Compound & Space group & System & Functional & Remark & Result & lab value \\
\hline
Mg₂P₄SiSn & I4̄ & (102)-oriented surface & r2SCAN+rVV10 & - & surface energy 1.0 J/m² & - \\
Ba₂Ge & Pnma & - & r2SCAN+rVV10 & - & energy of formation -0.7 eV per atom & - \\
Hg₃MgS₄ & P4̄3m & interstitial Zn atom & a hydrogen-like model (on r2SCAN+rVV10's band mass) & a hydrogen-like estimate & defect's donor level by DD-RSH-CAM, below the conduction-band bottom 0.01 eV; defect's deepest level by DD-RSH-CAM, from the nearer band edge 0.02 eV & - \\
C₅H₉ON & P2₁/c & - & r2SCAN+rVV10 & - & bulk modulus 14 GPa & - \\
GaYZn & P6₃/mmc & - & r²SCAN & - & volume 20 Å³ per atom & - \\
BaIn₆O₁₂Sr₂ & P6̄ & - & HSE06 & - & calculated band gap 3.5 eV & - \\
rhombohedral Fe₇Th₂ & R3̄m & - & r²SCAN & - & energy of formation 0.0 eV per atom & - \\
BiTe₃Zr₄ & Pmmn & - & r2SCAN+rVV10 & - & volume 26 Å³ per atom & - \\
Cs₃F₆La & P2₁/c & - & DD-r2SCANH with spin-orbit coupling & - & excess of the least direct gap over the band gap by DD-r2SCANH 0.00 eV & - \\
AlAu₃Cu₄ & Immm & - & r²SCAN & - & net moment 0.0 μB per atom & - \\
AsTe₃Y₄ & R3̄m & - & r2SCAN+rVV10 & - & density 6.07 g/cm³; energy above competing phases 28 meV/atom; cohesive energy 5.15 eV/atom; states at Fermi level 0.43 per eV per atom & - \\
Mg7Sn3O2 & Cmmm & - & r²SCAN & - & net moment 0.0 μB per atom & - \\
Ag2HgGeSeS3 & Pc & - & r²SCAN & - & volume 24 Å³ per atom & - \\
ClF₃KSb & Pbca & - & PBE0 & - & calculated band gap 6.5 eV & - \\
Ac₄N₃ & R3̄m & - & r2SCAN+D4 & - & energy of formation -1.2 eV per atom & - \\
In₃Rh & P4₂/mnm & (212)-oriented surface & RPBE & - & surface energy 0.6 J/m² & - \\
CeZnGe2 & I4/mmm & (105) surface & RPBE & - & adsorption energy of whole CO2 in RPBE -0.71 eV & - \\
Ni3V2O8 & Cmce & (130) surface & r2SCAN+U & - & surface energy 1.1 J/m² & - \\
GeHfS₃ & Pnma & - & r2SCAN+rVV10 & - & bulk modulus 28 GPa & - \\
AsTe₃Zr₃ & P6₃/m & (101̄0)-oriented surface & GGA-PBEsol & - & surface energy 0.7 J/m² & - \\
titanium trisulfide (TiS₃) & P2₁/m & - & the study of doping limits (r2SCAN+rVV10, against HSE06's band edges) & - & n-type doping limit below the conduction-band bottom -0.94 eV; p-type doping limit above the valence-band top -0.74 eV; higher doping limit -0.74 eV & - \\
GaNbRh₂ & I4/mmm & - & r2SCAN+rVV10 & - & volume 15 Å³ per atom & - \\
SmPdGa3 & I-4m2 & - & r2SCAN+rVV10 & - & energy of formation -0.8 eV per atom & - \\
Al₇N₈Y & Cm & - & r²SCAN & - & energy of formation -1.5 eV per atom & - \\
AgCF₃O₃Te & R3̄ & - & r2SCAN+rVV10 & - & volume 17 Å³ per atom & - \\
LiTi2Cl6 & P-31m & - & r2SCAN+rVV10 & the magnetic order is undecided & net moment 0.3 μB per atom & - \\
GaInSe₄Zn & I4̄ & (101)-oriented surface & r2SCAN+rVV10 & may be polar & surface energy 0.6 J/m² & - \\
2H-niobium disulfide & - & - & r2SCAN+rVV10 & - & largest atomic moment 0.42 μB; magnetisation 0.00 T; lead of parallel spins over the best other order -6 meV per magnetic atom & - \\
α-cesium molybdate & - & - & HSE06 & - & energy of formation -2.1 eV per atom & formation enthalpy -1515 kJ/mol, or -2.243 eV/atom (powder, 298.15 K, solution calorimetry in CsOH solution) \\
O₄₈Pb₁₆Ti₁₅V & I4/mmm & - & r2SCANh & - & volume 12 Å³ per atom & - \\
AgBaHg & P6̄m2 & - & r²SCAN & - & density 7.96 g/cm³; energy above competing phases -2 meV/atom; cohesive energy 2.23 eV/atom; states at Fermi level 0.72 per eV per atom & - \\
Sr8Bi5Cl & I-4 & - & r2SCAN+rVV10 & - & energy of formation -1.3 eV per atom & - \\